Calculated properties

compound & symmetry & measured & method & remark & theoretical energy gap [eV] \\
\hline
Ca2Cu3TaO6 & C2/m & - & DFT-HSE06 & - & 3.3 \\
CdAlAsTe & Pmn21 & - & DFT-HSE06 & - & 1.6 \\
orthorhombic ScRhO$_{3}$ & Ibca, #73 & - & DFT-HSE06 & - & 2.4 \\
tetragonal Ag$_{2}$CuNbTe$_{4}$ & P-42m, #111 & - & DFT-HSE06 & - & 1.5 \\
orthorhombic Ca$_{4}$Cu$_{3}$Ga & Amm2, #38 & - & DFT-PBEsol & - & 0.0 \\
monoclinic Tl$_{2}$Ti$_{2}$O$_{5}$ & C2/m, #12 & - & DFT-HSE06 & - & 3.4 \\
tetragonal SnTe & I4/m, #87 & SnTe (Fm-3m): band gap 0.18 eV & r2SCANh & - & 1.1 \\
Cu2MgI4 & I-42m & - & r2SCAN+rVV10 & - & 2.4 \\
GaAl2N3 & Cmc21 & GaAl2N3 (alloy, P63mc): band gap 4.87 eV (film, optical transmittance and reflectance) & an optimally tuned hybrid with spin-orbit coupling & - & 5.4 \\
orthorhombic Nd$_{2}$Se$_{3}$ & Pnma, #62 & Nd2Se3 (I-43d): band gap 1.6 eV & DFT-r2SCAN & 4f levels left out & 0.6 \\
orthorhombic Ca$_{2}$Sn & - & band gap 0.9 eV (298 K) & r2SCAN+rVV10 & - & 0.2 \\
trigonal BaMg$_{2}$N$_{2}$ & P-3m1, #164 & - & HSE06 with spin-orbit coupling & - & 1.9 \\